DFT results

According to r²SCAN, CaY₂O₄ in Cmcm has a volume of 14.1 Å³/atom.

At the r²SCAN level, Ba₂CeO₄ in Pbam shows a density of 6.12 g/cm³, an energy above competing phases of -11 meV/atom and a cohesive energy of 6.02 eV/atom.

According to HSE, BiScO₄ in P2/c has a computed least direct gap of 2.59 eV and a computed band gap with spin-orbit coupling of 2.61 eV.

When CuGa5Se8 (P-42m) is measured, the electronic permittivity is 7 (polycrystal, 295 K, Sellmeier fit to ellipsometric refractive index). According to r²SCAN, CuGa₅Se₈ in P-42m has an electronic permittivity by r2SCAN of 7.81.

According to r²SCAN, the (10-10) facet of Gd₃CoAl₃Si₂ in P-62m has a surface energy of 1.37 J/m2.

According to the study of a defect (r2SCAN+rVV10, against HSE06's band edges), a zinc interstitial defect (Znᵢ) in titanium disulphide (TiS₂) in R-3m has a defect's formation energy in mid-gap, under the growth that favours it of 0.70 eV and an interstitial's formation energy in mid-gap, from its element of -1.04 eV.

According to r²SCAN, NaSr₃RuO₆ in R-3c has a density of 5.21 g/cm³, an energy above competing phases of -86 meV/atom and a cohesive energy of 5.13 eV/atom.

As measured, AgCd2GaS4 (orthorhombic) has a density of 4.726 g/cm³ (X-ray density from lattice parameters). As measured, AgCd2GaS4 (orthorhombic, Pmn21) has an optical gap of 2.15 eV (300 K). As measured, AgCd2GaS4 (Pmn21) has a band gap of 2.28 eV (single crystal, 297 K, optical absorption edge). According to HSE, AgCd₂GaS₄ in I-42m has a computed least direct gap of 2.09 eV, a computed band gap with spin-orbit coupling of 2.09 eV, a density of 4.66 g/cm³ and an energy above competing phases of 0 meV/atom.

In the lab, Ir3Si5 (P21/c) shows a band gap of 1.2 eV (monoclinic, 300 K, indirect). According to HSE, Ir₃Si₅ in P2₁/c has a computed band gap of 1.56 eV.

According to r²SCAN, the (021) facet of Gd₈Ga₇BO₂₄ in P-1 (remark: perhaps lowered by a distortion) has a surface energy of 1.04 J/m2.

According to r²SCAN, Ti₄Zn₃Ga in Pmmm (spin-restricted) has a formation energy of -0.31 eV/atom.

According to r²SCAN, the neutral nitrogen vacancy (V_{N}) in InHf₃N₂ in P6₃/mmc has a change of the net moment by a vacancy of 0.00 μB.

At the r²SCAN level, the (10-14) facet of Ti₂CO in R-3m shows a surface energy of 1.66 J/m2.

According to r²SCAN, TiSnS2 in R-3m has a density of 4.50 g/cm³, an energy above competing phases of 34 meV/atom and a states at Fermi level of 0.58 per eV per atom.

At the r2SCAN+D4 level, the (11-20) surface of Sb2TeSe2 in R3m shows a surface energy of 0.44 J/m2.

According to r²SCAN, HfCuSi₂ in P4/nmm has a net magnetic moment of 0.00 μB/atom.